Calculated properties

Compound, Space group, Case, experiment, Theory, Remark, Result
yttrium ruthenium oxide Y6RuO12, "R-3, no. 148", -, -, HSE06, -, net spin moment 0.11 μB/atom
fcc copper, -, -, "band gap 0 eV (a metal, no gap)", HSE06, -, calculated bandgap energy 0.00 eV
CsCl-type uranium monoantimonide, -, -, -, PBEsol, without LO-TO splitting, highest phonon wavenumber at q = 0 (without LO–TO splitting) 132 1/cm
delafossite CuGaO2, R-3m, "+1.5% uniaxial strain along [11-20], other dimensions held", -, AM05, -, me* 0.44 m₀
lead iridium bismuth oxide Pb2IrBiO6, "R-3, no. 148", -, -, PBEsol, -, cell volume per atom 14.3 Å³/atom
potassium gallium bromide KGaBr6, "P1, no. 1", -, -, PBEsol, -, calculated bandgap energy 2.23 eV
HfGeSeTe3, "Cmc21, no. 36", -, -, PET-OMat-S+D3(BJ) (machine-learned potential), without LO-TO splitting, highest phonon wavenumber at q = 0 (without LO–TO splitting) 234 1/cm
Ni-Co compound Ni3Co4, "I4/mmm, no. 139", -, -, MVS, -, D(E) averaged from about 0.2 eV below to about 0.2 eV above EF 1.245 states/eV per atom; near-EF spin polarization -80.30 %; max. atomic spin moment ms 1.950 μ_B
Rh-Ni compound Rh2Ni7, "Fmmm, no. 69", -, -, PBEsol, -, cell volume per atom 11.2 Å³/atom
InAlAsSb, "Pmmn, no. 59", -, -, PBEsol, -, cell volume per atom 22.2 Å³/atom
Co-Ni-Cu-Al compound Co2NiCu2Al5, "Cm, no. 8", -, -, optB86b-vdW, -, D(E) averaged from about 0.2 eV below to about 0.2 eV above EF 0.539 states/eV per atom
InB2P3, "P63/m, no. 176", -, -, r2SCAN+rVV10, -, calculated bandgap energy 0.00 eV
CaIrAlO6, P-31c, on the lattice of BaIrAlO6, -, HSE06, doubtful, calculated bandgap energy 0.15 eV
C8H7Cl4N2O2, P21/m, at 1.5 GPa, "C8H7Cl4N2O2 (P21/m) at ambient pressure: volume 11.99 Å³/atom (100 K, diffraction)", r2SCAN+rVV10, -, cell volume per atom 10.7 Å³/atom
Co-Ir-Pd compound CoIr2Pd2, "I4/mmm, no. 139", -, -, optPBE-vdW, -, cell volume per atom 14.2 Å³/atom
CS14, R-3m, +3% biaxial strain in the (0001) plane, -, M06-2X, -, calculated direct band gap 6.089 eV